First-principles data

Task: estimate the optB88-vdW result for ordered MoS0.75Te1.25 (Cm) (uniaxial [010] strain of -1.2%).
Answer: harmonic average of the effective mass of holes over crystal directions 1.346 m0

Q: What does SevenNet-0 (machine-learned potential) give for Sr3HfPb2O9 (Cmmm)?
A: The formation energy is -2.2 eV per atom.

Q: What does DFT-PBEsol give for SnGe4C (P3m1)?
A: The calculated bandgap is 0.0 eV.

Q: What does SevenNet-0+D3(BJ) (machine-learned potential) give for AsI3 (R-3) (pressure: 4 GPa) (remark: without LO-TO splitting)?
A: The ω_max(Γ) is 188 cm^-1.
As measured, AsI3 (R-3) at ambient pressure has a highest zone-centre phonon of 216 cm⁻¹ (solid-state vibrational spectra).

Q: What does PET-OMAD-S (machine-learned potential) give for InBi (Pmmn) (-3% biaxial strain in the (001) plane) (remark: without LO-TO splitting)?
A: The ω_max(Γ) is 119 cm^-1.

Task: estimate the PBE+D3(BJ) result for Ga4PAs3 (R3m) (remark: doubtful: it includes the strain energy of another functional's geometry).
Answer: formation energy -0.3 eV per atom

Q: What does DFT (LDA) give for Cs2MnS2 (Ibam)?
A: The largest atomic spin magnetic moment is 4.051 Bohr magnetons.

Task: estimate the RPBE result for Fe3Ag2Co3Ga2 (P4mm) (at the lattice parameters of Fe3Rh2Co3Ga2).
Answer: magnetic moment 1.3 μ_B/atom

Task: estimate the DFT-PBEsol result for Ba2LaCu3O7 (Pmmm) (+1.6% equibiaxial strain in (001)).
Answer: lattice constant a 3.919 Å, cell length b 3.970 Å, c-axis length 11.48 Å, D_calc 6.657 g cm⁻³, average nearest-neighbor distance ⟨d_NN⟩ 2.117 Å and distance from oxygen to the closest atom in its first coordination shell 1.845 Å
Experiment gives Ba2LaCu3O7 (Pmmm) a = 3.897, b = 3.934, c = 11.791 Å (X-ray powder diffraction, on the paper's own axes).

Q: What does DFT-PBEsol give for In6AlP2As5 (Cm)?
A: The average volume per atom is 27 Å³ per atom.

Q: What does PET-MAD-S 1.6 (machine-learned potential) give for Ba3Hf2Te7 (I4/mmm)?
A: The formation energy is -1.5 eV per atom.

Task: estimate the SevenNet-l3i5 (machine-learned potential) result for Nb4BPO2 (P-3m1).
Answer: average volume per atom 12 Å³ per atom

Q: What does DFT (r2SCAN) give for ordered In0.2Ga0.4Al0.4As (Cm) (+2% equibiaxial strain in (001))?
A: The conduction-band effective mass is 0.07 m0.

Q: What does HSE06@PBE give for ordered CdS0.25Se0.25Te0.5 (P3m1)?
A: The calculated E_g^dir is 0.814 eV.

Q: What does DFT (LDA) give for NiPtAu2 (P-6m2)?
A: The formation energy is 0.1 eV per atom.

Q: What does r2SCAN+SOC give for Th3Si2 (P4/mbm) (+2% equibiaxial strain in (100))?
A: The electronic DOS in a window of about ±0.2 eV centered on the Fermi energy is 0.816 states/eV per atom.

Task: estimate the PET-MAD-S 1.6 (machine-learned potential) result for cinnabar-type HgTe (+2.25% equibiaxial strain in (0001)).
Answer: E(ε) − E(0) 1.791 meV per atom and average in-plane stress (σ_xx + σ_yy)/2 (tensile > 0) 0.391 GPa

Task: estimate the PBE+U result for Rb3Mn2O4 (Cmcm).
Answer: magnetic moment 0.8 μ_B/atom

Q: What does HSE06@PBE give for GeSi2O6 (C222) (+2.4% biaxial strain in the (100) plane)?
A: The calculated E_g^dir is 6.442 eV.

Q: What does DFT-PBEsol give for Pb5CdTe6 (C2/m) (uniaxial [100] strain of -1%)?
A: The lattice constant a is 7.718 Å, the cell length b is 13.54 Å, the c-axis length is 7.851 Å, the D_calc is 8.218 g cm⁻³, the average nearest-neighbor distance ⟨d_NN⟩ is 3.110 Å and the distance from cadmium to the closest atom in its first coordination shell is 3.052 Å.

Q: What does DFT-PBEsol give for a 2D sheet of ScAsSe2Te (at the lattice parameters of ScSbSe2Te) (remark: doubtful)?
A: The EA is 4.7 eV.

Task: estimate the PBE0 result for PbTiO3 (Pm-3m) (on the lattice of PbZrO3).
Answer: calculated E_g^dir 3.526 eV

Q: What does AM05 give for MoPb2 (P6222)?
A: The average volume per atom is 21 Å³ per atom.

Q: What does DFT (LDA) give for AgSn (P63/mmc) (remark: doubtful)?
A: The average Fermi velocity is 10.90 10⁵ m/s.